{"formula": "CrNbO6Sn", "sg": "P42nm", "xc": "DFT-r2SCAN", "net moment [μB/atom]": 0.00}
{"formula": "AlO4RbTi", "sg": "P63", "xc": "r2SCAN+rVV10", "computed band gap [eV]": 4.97}
{"formula": "Li6O6PbSr2", "sg": "R-3", "xc": "DFT-r2SCAN", "energy of formation [eV/atom]": -2.06}
{"formula": "BiO8SbSc2", "sg": "Imm2", "xc": "r2SCAN+rVV10", "shear modulus [GPa]": 83, "Young's modulus [GPa]": 216}
{"formula": "Pt3RhSb4", "sg": "P-3m1", "xc": "DFT-r2SCAN", "bulk modulus [GPa]": 141}
{"formula": "double perovskite AlCa2O6Ta", "xc": "r2SCAN, of the electrons alone, at long wavelengths", "birefringence": 0.014, "refractive index": 2.000}
{"formula": "Ca3BN3", "sg": "P4/mmm", "xc": "DFT-r2SCAN", "computed band gap [eV]": 0.88}
{"formula": "Os3Pr2", "sg": "Immm", "xc": "r2SCAN+rVV10", "density [g/cm³]": 12.98, "energy above competing phases [meV/atom]": 5, "states at Fermi level [per eV per atom]": 0.61}
{"formula": "N4Pb3Zr6", "sg": "P63/mmc", "case": "(0001)-oriented surface", "xc": "DFT-r2SCAN", "surface energy [J/m2]": 0.10}
{"formula": "LaNbO4", "sg": "P2/c", "xc": "r2SCAN+rVV10", "volume [Å³/atom]": 13.7, "experiment": "LaNbO4 (C2/c): volume 13.95 Å³/atom (diffraction)"}
{"formula": "Al2BeO4", "sg": "Pnma", "xc": "DFT-r2SCAN", "static permittivity": 8.8, "experiment": "static permittivity 8.93 (chrysoberyl)"}
{"formula": "AlInSb2", "sg": "P-4m2", "xc": "DFT-r2SCAN", "electronic permittivity by r2SCAN": 11.98}
{"formula": "Ca3CdO4", "sg": "P4/nmm", "xc": "r2SCAN+rVV10", "computed band gap [eV]": 1.20}
{"formula": "HfO6Ra2Ti", "sg": "Fm-3m", "xc": "DFT-r2SCAN", "energy of formation [eV/atom]": -3.42}
{"formula": "MgO6Zn5", "sg": "P63cm", "xc": "DFT-HSE06", "net moment [μB/atom]": 0.00}
{"formula": "Tl4Sr8PdNb10WO40", "sg": "P4/m", "xc": "r2SCANh", "net moment [μB/atom]": 0.00}